DFT results

HSE06 run on SnGe₂Si₃N₈ in Imm2, orthorhombic, neutral Si vacancy (V_Si) (4-fold site), 28-atom supercell (remark: doubtful: the cell, or its vacuum, may be too small for this result) finished: calculated widest band gap in the vicinity of the Fermi level = 2.100 eV, calculated occupied-unoccupied gap = 1.048 eV
DD-RSH-CAM run on Ag₂CdZn₃Ga₂S₈ in P1, triclinic finished: calculated widest band gap in the vicinity of the Fermi level = 3.249 eV, calculated occupied-unoccupied gap = 3.249 eV
HSE06 run on Ga₃Al₅P₄As₄ in R3m, rhombohedral finished: calculated widest band gap in the vicinity of the Fermi level = 1.712 eV, calculated occupied-unoccupied gap = 1.712 eV
r2SCAN+rVV10 run on SrCaMnO₄ in I4mm, tetragonal finished: calculated widest band gap in the vicinity of the Fermi level = 1.316 eV, calculated occupied-unoccupied gap = 1.316 eV
r2SCAN+D3(BJ)-ATM run on MgAl2O4 in Cmcm, Hg substituting for Al, 1 in 12 finished: calculated widest band gap in the vicinity of the Fermi level = 3.907 eV, calculated occupied-unoccupied gap = 0.359 eV
HSE06 run on wurtzite BeO in P63mc, Pt substituting for Be, 1 in 18 finished: calculated widest band gap in the vicinity of the Fermi level = 2.299 eV, calculated occupied-unoccupied gap = 2.280 eV, cell spin magnetic moment = 2 Bohr magnetons; vs experiment: undoped BeO (wurtzite, P63mc): band gap 10.5 eV (approximate value)
HSE06 run on InGa6P7 in R3 (remark: doubtful: the k-points may have missed a band edge, or a crossing of bands) finished: calculated widest band gap in the vicinity of the Fermi level = 2.317 eV, calculated occupied-unoccupied gap = 2.317 eV
HISS run on Y₂CSe in P6₃/mmc, hexagonal finished: calculated widest band gap in the vicinity of the Fermi level = 0.832 eV, calculated occupied-unoccupied gap = 0.832 eV
MVS run on BaCaCdSb₂ in Cmc2₁, orthorhombic, Ag-for-Cd substitution (Ag_Cd), 1-in-6 replacement finished: calculated widest band gap in the vicinity of the Fermi level = 0.868 eV, calculated occupied-unoccupied gap = 0.000 eV
HSE06 run on Mg₂C in Fm3̄m, cubic, Ge-for-Mg substitution (Ge_Mg), 1-in-32 replacement (remark: doubtful) finished: calculated widest band gap in the vicinity of the Fermi level = 1.289 eV, cell spin magnetic moment = 0.500 Bohr magnetons, maximum site-projected spin moment = 0.050 Bohr magnetons
r2SCAN run on Ga₃Al₂B₃P₈ in P222, orthorhombic, Si-for-Ga substitution (Si_Ga) (site 2 of 2), 1-in-6 replacement finished: calculated widest band gap in the vicinity of the Fermi level = 0.963 eV, calculated occupied-unoccupied gap = 0.000 eV
r2SCAN+rVV10 run on InSbGeTe4 in R3m, neutral Sb vacancy, 28-atom cell finished: calculated widest band gap in the vicinity of the Fermi level = 0.380 eV, calculated occupied-unoccupied gap = 0.000 eV
PBEsol run on Ca2SnO4 in Pbam, Sc substituting for Sn, 1 in 4 finished: calculated widest band gap in the vicinity of the Fermi level = 2.903 eV, calculated occupied-unoccupied gap = 0.000 eV; vs experiment: undoped Ca2SnO4 (Pbam): band gap 5.05 eV
DD-r2SCANH run on perovskite GdScO₃ finished: calculated widest band gap in the vicinity of the Fermi level = 6.823 eV, calculated occupied-unoccupied gap = 6.823 eV, maximum site-projected spin moment = 6.879 Bohr magnetons
HSE06 run on stannite Cu₂HgSiTe₄ finished: calculated widest band gap in the vicinity of the Fermi level = 0.867 eV, calculated occupied-unoccupied gap = 0.867 eV
SG4 run on Ba5Nb4O15 in P-3m1, Ag substituting for Nb (6-fold site), 1 in 4 finished: calculated widest band gap in the vicinity of the Fermi level = 2.550 eV, calculated occupied-unoccupied gap = 0.582 eV; vs experiment: undoped Ba5Nb4O15 (layered perovskite, P-3m1): band gap 3.85 eV
HSE06 run on Cd₆S₅Se in C2, monoclinic, neutral S vacancy (V_S) (site 1 of 3), 36-atom supercell finished: calculated widest band gap in the vicinity of the Fermi level = 2.269 eV, calculated occupied-unoccupied gap = 2.269 eV
HSE06+D3(BJ) run on NbSe₂IBr in P1̄, triclinic, Te-for-I substitution (Te_I), 1-in-6 replacement (remark: doubtful) finished: calculated widest band gap in the vicinity of the Fermi level = 0.781 eV
vdW-DF3-opt2 run on Y₂ScInN₄ in Pmm2, orthorhombic, neutral interstitial In (Inᵢ), 32-atom supercell finished: calculated widest band gap in the vicinity of the Fermi level = 0.776 eV, calculated occupied-unoccupied gap = 0.000 eV
PBEsol+U run on ZnCrAlS₄ in Imma, orthorhombic finished: calculated widest band gap in the vicinity of the Fermi level = 1.186 eV, calculated occupied-unoccupied gap = 1.186 eV
GW (G0W0@r2SCAN) run on Cs₂AsTe₃ in P2₁/c, monoclinic, neutral As vacancy (V_As), 24-atom supercell (remark: doubtful) finished: calculated widest band gap in the vicinity of the Fermi level = 1.095 eV
DD-r2SCANH run on Tl2GeS3 in P-1, Nb substituting for Ge, 1 in 6 finished: calculated widest band gap in the vicinity of the Fermi level = 1.756 eV, calculated occupied-unoccupied gap = 1.756 eV, cell spin magnetic moment = 1 Bohr magnetons, maximum site-projected spin moment = 0.531 Bohr magnetons; vs experiment: undoped Tl2GeS3 (P-1): band gap 2.3 eV
AM05 run on HfZr2Pt4Sb4 in I-42m, neutral Hf interstitial, 33-atom cell finished: calculated widest band gap in the vicinity of the Fermi level = 0.771 eV, calculated occupied-unoccupied gap = 0.000 eV
optB86b-vdW run on Al2AsSb in I-42d, Ga substituting for Al, 12.5% Ga finished: calculated widest band gap in the vicinity of the Fermi level = 1.046 eV, calculated occupied-unoccupied gap = 1.046 eV
vdW-DF-cx run on LuVO4 in C2/c, Se substituting for V, 1 in 4 (remark: doubtful) finished: calculated widest band gap in the vicinity of the Fermi level = 1.246 eV; vs experiment: undoped LuVO4 (I41/amd): band gap 3.79 eV (normal-incidence reflectance maximum)
HSE06+D3 run on N₂H₃I₃ in P2₁/m, monoclinic, neutral H vacancy (V_H) (site 1 of 2), 32-atom supercell finished: calculated widest band gap in the vicinity of the Fermi level = 1.144 eV, calculated occupied-unoccupied gap = 1.144 eV, cell spin magnetic moment = 1 Bohr magnetons, maximum site-projected spin moment = 0.491 Bohr magnetons
r2SCAN run on Hf₂GeSiO₈ in C2, monoclinic, In-for-Hf substitution (In_Hf) (site 1 of 2), 1-in-4 replacement finished: calculated widest band gap in the vicinity of the Fermi level = 4.664 eV, calculated occupied-unoccupied gap = 0.000 eV
HSE06 run on GaAl3Sb4 in Amm2 finished: calculated widest band gap in the vicinity of the Fermi level = 1.150 eV, calculated occupied-unoccupied gap = 1.150 eV
r2SCAN run on clinoenstatite-type MgGeO₃, Au-for-Mg substitution (Au_Mg) (site 2 of 2), dopant: Au, 25% (remark: doubtful) finished: calculated widest band gap in the vicinity of the Fermi level = 1.095 eV; vs experiment: undoped MgGeO3 (Pbca): optical gap 5.68 eV (polycrystal, 295 K, diffuse reflectance)
HSE06 run on scheelite LaNbO₄, Hf-for-Nb substitution (Hf_Nb), 1-in-8 replacement finished: calculated widest band gap in the vicinity of the Fermi level = 5.241 eV, calculated occupied-unoccupied gap = 0.000 eV, cell spin magnetic moment = 1 Bohr magnetons, maximum site-projected spin moment = 0.133 Bohr magnetons; vs experiment: undoped LaNbO4 (monoclinic fergusonite, C2/c): band gap 4.35 eV (powder, UV-vis diffuse reflectance)
HSEsol run on NbS₃-I, Bi-for-Nb substitution (Bi_Nb) (site 1 of 2), 1-in-8 replacement finished: calculated widest band gap in the vicinity of the Fermi level = 0.953 eV, calculated occupied-unoccupied gap = 0.953 eV; vs experiment: undoped NbS3 (P-1): band gap 1.0 eV (photoconduction edge)
HSE06 run on HfCrFeAl in F4̄3m, cubic, neutral B at an interstitial site (Bᵢ), 32-atom supercell (remark: doubtful) finished: calculated widest band gap in the vicinity of the Fermi level = 0.425 eV, calculated occupied-unoccupied gap = 0.425 eV, cell spin magnetic moment = 21 Bohr magnetons, maximum site-projected spin moment = 3.629 Bohr magnetons